At the MACE-MPA-0 (machine-learned potential) level, ordered CdSe0.5S0.5 [P-4m2] shows an average volume per atom of 28.2 A^3/atom.
According to PBE, half-Heusler TaFeSb has an average volume per atom of 17.6 A^3/atom.
According to rVV10, GeTiO3 [R-3] has an average volume per atom of 14.2 A^3/atom.
At the PET-MAD-S 1.6+D3(BJ) (machine-learned potential) level, Sb2SSeTe [R3m] shows an average volume per atom of 27.8 A^3/atom.
At the PET-MAD-S 1.6 (machine-learned potential) level, intermetallic MgAl2 [P-3m1] shows an average volume per atom of 17.9 A^3/atom.
At the PET-OMat-S (machine-learned potential) level, Fe3NiP2 [Pmn21] shows an average volume per atom of 11.0 A^3/atom.
At the PBEsol level, GeSi5 [Imm2] shows an average volume per atom of 20.4 A^3/atom.
According to PBE+D3(BJ), α-Ge has an average volume per atom of 23.3 A^3/atom. Experimentally, it has a volume of 22.64 Å³/atom (298 K, diffraction).
According to PBE, ordered Sc0.5Al0.5N [P4/mmm] has an average volume per atom of 10.2 A^3/atom.
At the PBE level, alpha-Sn [Fd-3m] shows an average volume per atom of 36.8 A^3/atom. In experiments on it, the volume is 34.19 Å³/atom (diffraction).
At the PBE level, PtNi3 [C2/c] shows an average volume per atom of 12.2 A^3/atom.
According to r²SCAN, the zirconium ruthenium silicide ZrRuSi [P-62m] has an average volume per atom of 15.9 A^3/atom. In the lab, it shows a volume of 15.78 Å³/atom (diffraction).